First-principles data

[r²SCAN+rVV10] SiP in P-3m1, -2% biaxial strain in the (0001) plane: theoretical smallest direct gap = 2.402 eV; vs experimental value: unstrained SiP (Cmc21): band gap 1.71 eV
[r²SCAN+D4] RbO2Cl in Cmcm: theoretical smallest direct gap = 3.419 eV
[TPSS] KRbO in No. 216: theoretical smallest direct gap = 2.573 eV
[PBEsol+D3] SiO₂ in No. 9: theoretical smallest direct gap = 5.739 eV; vs experimental value: SiO2 (P42/mnm): optical gap 8.75 eV (single crystal, 290 K, optical absorption threshold)
[r²SCAN+rVV10] Sn₂Ge₂Se₃Te in No. 6, uniaxial [010] strain of +4.5%, laterally clamped: theoretical smallest direct gap = 0.839 eV
[HSE06] Mg₂Be₂Se₃Te in No. 160, -2% [1-100] uniaxial strain: theoretical smallest direct gap = 1.865 eV
[B1WC] SnZn₃Te₄ in No. 121: theoretical smallest direct gap = 1.791 eV
[AM05] Mg2Cd3Te5 in R3m: theoretical smallest direct gap = 1.116 eV; vs experimental value: Cd0.6Mg0.4Te (alloy, F-43m): band gap 2.35 eV (film, 5 K)
[HISS+SOC] CdKSbCl₆ in No. 149, -2% isotropic strain within the (0001) plane: theoretical smallest direct gap = 4.400 eV, energy relative to the unstrained cell = 2.794 meV/atom, mean in-plane stress, positive in tension = -0.705 GPa
[mBJ] WMo2S2Se4 in Cm, +1.2% uniaxial strain along [010]: theoretical smallest direct gap = 1.433 eV
[HSE06] Sr₃S₂Te in No. 164, lattice fixed to that of Ba₃S₂Te: theoretical smallest direct gap = 2.680 eV
[HSE06] In₃AuP₂Te₂ in No. 115: theoretical smallest direct gap = 0.176 eV